Calculated properties

[HSE06@PBE] MgZn₂S₃ [C222]: theoretical energy gap = 3.66 eV
[PBEsol+DMFT] NiAs-type CrS [P63/mmc], on the lattice of TiS: largest long-lived d-shell local moment in the paramagnetic state = 3.603 μB, max. instantaneous d moment = 3.799 μB
[PBEsol] Sr₃Sc₃Ge₂NbO₁₄ [P321]: directionally averaged hole effective mass (harmonic mean) = 2.099 mₑ
[rVV10] GeH₃F [P2₁/c]: volume per atom = 12.5 Å^3/atom
[PBEsol] Mo₂Co [I4/mcm], -0.75% uniaxial deformation along [110]: volume per atom = 13.6 Å^3/atom
[r²SCAN] Al₇NSb₆ [I-4m2]: E_form = -0.19 eV/atom
[PBEsol] Fe₆CoPtNi₄ [Amm2]: lattice parameter along the a axis = 2.541 Å, cell length b = 5.040 Å, c-axis length = 21.15 Å, theoretical density = 10.10 g/cc, mean distance to the closest neighbouring atom = 2.474 Å
[GW (G0W0@r²SCAN)] SrGe₂I₆ [C2/m], biaxially strained by +2% in the (001) plane: theoretical E_g (direct) = 3.508 eV
[r²SCAN] TiNiCuAl [P-3m1], on the lattice of HfNiCuAl: mean distance to the closest neighbouring atom = 2.491 Å, ⟨d⟩ from the Ti site to its 14 NNs = 2.873 Å
[r²SCAN] FeS (iron(II) sulfide) [P6₃/mmc] (remark: doubtful): average v_F = 2.763 10⁵ m/s
[HSE06] KInBa₂Br₆ [R3]: theoretical density = 3.468 g/cc, mean distance to the closest neighbouring atom = 3.232 Å, lattice parameter along the a axis = 8.340 Å, c-axis length = 21.65 Å, ⟨d⟩ from the In site to its 6 NNs = 3.358 Å
[r²SCAN+rVV10] Hf3RhMn2Al3 [P-62m]: total magnetic moment per atom = 0.52 Bohr magnetons per atom
[vdW-DF-C09] BaCuZn₂ [Cmcm]: DOS within ~0.2 eV of E_F = 0.508 states/eV per atom
[HSE06] SrLuF₅ [Immm]: theoretical E_g (direct) = 8.270 eV
[PBEsol] BaLaTi2C5 [P4/mmm] (remark: without LO-TO splitting): highest Γ-point phonon frequency = 687 cm-1
[LDA] L12 Fe3Ga [Pm-3m], +0.75% uniaxial strain along [111]: volume per atom = 11.2 Å^3/atom [lab value: unstrained Fe3Ga (Pm-3m): volume = 12.45 Å³/atom (diffraction)]
[SCAN0] NiAs-type magnesium telluride [P6₃/mmc], +1% uniaxial deformation along [1-100]: theoretical E_g (direct) = 3.785 eV, energy difference ΔE with respect to the unstrained lattice = 0.505 meV/atom, uniaxial tensile stress (negative in compression) = 0.672 GPa [lab value: unstrained MgTe (F-43m): band gap = 3.67 eV (2 K)]
[r²SCAN] Ru₃Cd₇ [Im-3m]: theoretical density = 8.775 g/cc, mean distance to the closest neighbouring atom = 2.747 Å, lattice parameter along the a axis = 9.379 Å, ⟨d⟩ from the Ru site to its 9 NNs = 2.752 Å
[rev-vdW-DF2] In₄S₂Se₃Te [Pm]: lattice parameter along the a axis = 7.011 Å, cell length b = 3.960 Å, c-axis length = 9.673 Å, theoretical density = 5.492 g/cc, mean distance to the closest neighbouring atom = 2.610 Å, cell angle beta (conventional cell) = 91.50 degrees
[LDA (VWN)] MgLuPd₄In₂ [R-3m]: DOS within ~0.2 eV of E_F = 0.378 states/eV per atom
[SevenNet-0+D3(BJ) (machine-learned potential)] HfSn4S4Se6 [P3m1], -1% biaxial strain in the (0001) plane: energy difference ΔE with respect to the unstrained lattice = 1.778 meV/atom, mean in-plane stress σ_∥ (positive = tensile) = -1.218 GPa
[rev-vdW-DF2] H3Te2 [P1] (remark: without LO-TO splitting): highest Γ-point phonon frequency = 1937 cm-1
[rev-vdW-DF2] ZnTa₄In₅ [P4/mmm]: DOS within ~0.2 eV of E_F = 0.566 states/eV per atom
[r²SCAN] InScN2 [P3m1]: volume per atom = 14.1 Å^3/atom